Calculations on an ultrathin sheet of VS<sub>2</sub> (vanadium(IV) sulfide) (in-plane uniaxial ε = +3%, ⊥ shortest lattice translation, other dimensions kept constant) with RPBE yield a work function φ of 5.81 eV.
With PBE, we obtain for BiMgLi<sub>2</sub> (P4/mmm) (remark: without LO-TO splitting) a highest Γ-point phonon frequency of 302 cm^-1.
With PET-OMat-S (machine-learned potential), we obtain for AlCuK<sub>4</sub>F<sub>8</sub> (C2/m) (biaxially strained by -3% in the (001) plane) a ΔE vs. the undeformed cell of 7.701 meV per atom and a mean in-plane normal stress in the tension-positive convention of -2.625 GPa.
Calculations on an ultrathin sheet of SnS<sub>2</sub> (stannic sulfide) (uniaxially strained by +4% along a shortest lattice vector, transverse dimensions unchanged) with PBE yield a lowest zone-center optical phonon frequency (negative if imaginary) of 169.7 cm^-1.
With EAM (force field), we obtain for Ni<sub>3</sub>PtCo<sub>3</sub>Fe (Pmm2) (+1.2% [010] uniaxial strain) a ΔE vs. the undeformed cell of 1.246 meV per atom and a σ (uniaxial, tension positive) of 2.925 GPa.
Calculations on ordered Ge<sub>0.1</sub>Si<sub>0.9</sub> (I-4) with revPBE yield a hole effective mass (harmonic mean over directions) of 0.208 m₀.
With r2SCAN, we obtain for gamma′-tetranickel nitride (biaxially strained by -1% in the (110) plane) a calculated E<sub>g</sub> of 0.00 eV.
With PBE, we obtain for Cd2Mg3S4Te (R3m) a volume per atom of 26.1 Å^3/atom.
With optB88-vdW, we obtain for ThCo3 (R-3m) a magnetization M of 0.10 μB per atom.
With r²SCAN+rVV10, we obtain for NiZn<sub>2</sub>O<sub>3</sub> (P-3m1) a magnetization M of 0.00 μB per atom.
Calculations on NiY<sub>2</sub>SiS<sub>6</sub> (P4/mmm) with r2SCAN yield an electronic DOS in a window of about ±0.2 eV centered on the Fermi energy of 0.320 states/eV per atom.
Calculations on Cu (Fm-3m) with PBE yield a K<sub>0</sub> of 138 GPa. Experiment gives it a bulk modulus of 137 GPa.